First-principles data

crystal & symmetry & case & theory & remark & result & experimental value \\
\hline
ordered Sn$_{0.5}$Ge$_{0.5}$ & F$\bar{4}$3m, No. 216 & Li$_\text{i}^{0}$, periodic cell with 32 atoms & PBE & - & largest atomic shift in the host crystal 0.037 angstrom & - \\
TiMoN$_{2}$ & P$\bar{6}$m2, No. 187 & - & PET-MAD-S 1.6 (machine-learned potential) & - & second-order elastic constant C$_{44}$ 168.7 GPa & - \\
ZrGe$_{2}$O$_{6}$ & C222, No. 21 & - & PBE & - & electron effective mass m* 0.95 mₑ & - \\
Gd2O2Se & P-3m1 & (10-11) surface, 12.0 Å film & r²SCAN & - & maximum local spin moment 6.858 μB & - \\
ordered In$_{0.5}$Ga$_{0.25}$Al$_{0.25}$N & I$\bar{4}$, No. 82 & Al$_\text{Ga}^{0}$, pure-element reservoirs, 32-atom supercell & r²SCAN & - & defect formation energy -1.94 eV & - \\
1T-tin diselenide & - & two-dimensional structure, 1-layer & PBEsol+D3 & - & cleavage energy 0.41 J m-2 & - \\
MnFeGaAs & P2$_{1}$, No. 4 & (001) slab, d$_{slab}$ = 14.0 Å & PBEsol & - & surface formation energy 1.61 J m-2 & - \\
germanium diselenide & - & Zr$_\text{Ge}$ in a sheet, 1 in every 12 substituted & PET-OMAD-S (machine-learned potential) & - & energy of substitution -2.74 eV & - \\
ordered Sn$_{0.75}$Si$_{0.25}$ & P$\bar{4}$m2, No. 115 & - & PBEsol & - & ρλ figure of merit for c-axis transport 8.925 10⁻¹⁶ Ω m² & - \\
lonsdaleite (C) & P63/mmc & neutral H interstitial, 72-atom cell & PBE0@PBE & - & calculated max. energy gap near E$_{F}$ 3.104 eV; calculated gap between the highest occupied and lowest unoccupied levels 3.104 eV; total spin moment m$_{s}$ of the cell 1 μB; maximum local spin moment 0.205 μB & undoped C (diamond, Fd-3m): band gap 5.47 eV \\
Cu$_{4}$OS & P$\bar{4}$3m, No. 215 & (110) slab, d$_{slab}$ = 9.6 Å & PBEsol & - & surface formation energy 0.46 J m-2 & - \\
ordered Mg$_{0.5}$Cd$_{0.25}$Zn$_{0.25}$O & P3m1, No. 156 & Va$_\text{Zn}^{0}$, periodic cell with 32 atoms & LDA & - & calculated max. energy gap near E$_{F}$ 1.111 eV; calculated gap between the highest occupied and lowest unoccupied levels 0.000 eV & - \\
Ge3Si3N8 & Cc & - & PBEsol & - & lattice constant a 8.011 angstrom; unit-cell parameter b 13.78 angstrom; length of lattice vector c 5.796 angstrom; lattice angle β of the conventional cell 90.84 degrees & - \\
aluminum nitride & - & Pb$_\text{Al}$, biaxial ε$_{∥}$ = -1.5% on (0001), doping level 1/18 & PBE & - & total spin moment m$_{s}$ of the cell 0.998 μB; maximum local spin moment 0.196 μB & - \\
perovskite barium zirconium sulfide & - & (100) slab, d$_{slab}$ = 14.2 Å & PBEsol & - & CBM depth below vacuum 4.79 eV & - \\
RbBS$_{3}$ & P2$_{1}$/c, No. 14 & - & MS2 & doubtful: it includes the strain energy of another functional's geometry & E$_{form}$ -0.85 eV/atom & - \\
CuPt-ordered GaAs$_{0.5}$Sb$_{0.5}$ & - & - & PBEsol & doubtful & density of states N(E) averaged over approximately E$_{F}$ ± 0.4 eV 0.041 states/eV per atom & - \\
chalcopyrite silver indium telluride & - & - & SevenNet-l3i5 (machine-learned potential) & - & volume per atom 35.1 Å^3/atom & volume 33.02 Å³/atom (diffraction) \\
boron nitride & Fmm2, No. 42 & two-dimensional structure, 1-layer & rev-vdW-DF2 & - & cleavage energy 0.34 J m-2 & - \\
Ta4MnS8 & P63/mmc & neutral Mn-on-Ta antisite (site 2 of 2), 26-atom cell, from the pure elements & PET-OMat-S (machine-learned potential) & - & defect formation energy 2.32 eV & - \\
aluminum antimonide & - & (110) slab, d$_{slab}$ = 11.0 Å & LDA & - & IP 5.01 eV & ionisation energy 5.15 eV (single crystal, (110) face, photoelectric threshold) \\
cubic Ag2O & Pn-3m & (111) surface, 5.4 Å film & HSE06 & - & IP 5.95 eV & - \\
TaNbO$_{5}$ & Pm, No. 6 & N$_\text{O}$ (next to 2 Ta), 1 in every 20 substituted & LDA & - & calculated max. energy gap near E$_{F}$ 0.988 eV; calculated gap between the highest occupied and lowest unoccupied levels 0.411 eV & - \\
orthorhombic germanium selenide & - & two-dimensional structure, 3 ML & rev-vdW-DF2 & - & IP 4.72 eV & GeSe (orthorhombic (GeS-type, Pnma)): ionisation energy 5.47 eV (photoemission) \\
ordered Sn$_{0.1}$Ge$_{0.1}$Si$_{0.8}$C & P1, No. 1 & - & PBE & - & E$_{form}$ -0.07 eV/atom & - \\
MgCdSi2As4 & I-4 & - & r²SCAN+D3(BJ) & doubtful: it includes the strain energy of another functional's geometry & E$_{form}$ -0.30 eV/atom & - \\
ordered Mg$_{0.5}$Cd$_{0.5}$Se & P3m1, No. 156 & (11$\bar{2}$0) slab, d$_{slab}$ = 8.6 Å & HSEsol & - & CBM depth below vacuum 3.85 eV & - \\
Nb$_{2}$AlC MAX phase & P6$_{3}$/mmc, No. 194 & (10$\bar{1}$0) slab, d$_{slab}$ = 8.0 Å & r²SCAN & - & surface formation energy 2.93 J m-2 & - \\
TiTa$_{2}$Si$_{6}$ & C222, No. 21 & (001) slab, d$_{slab}$ = 19.8 Å & WC & doubtful: it includes the strain energy of another functional's geometry & surface formation energy 2.69 J m-2 & - \\
Cu$_{2}$TlSe$_{2}$ & I4/mmm, No. 139 & (101) slab, d$_{slab}$ = 7.3 Å & PBE & - & density of states N(E) averaged over approximately E$_{F}$ ± 0.2 eV 0.390 states/eV per atom & - \\
ordered Mg$_{0.5}$Zn$_{0.5}$H$_{2}$O$_{2}$ & - & two-dimensional structure & PBE & - & IP 3.92 eV & - \\
Cd$_{2}$HgZn$_{3}$Se$_{3}$Te$_{3}$ & P31m, No. 157 & - & PBE+U & doubtful: it includes the strain energy of another functional's geometry & mixing enthalpy with respect to P3m1 HgZnSeTe and P3m1 CdZnSeTe 0.360 meV per atom & - \\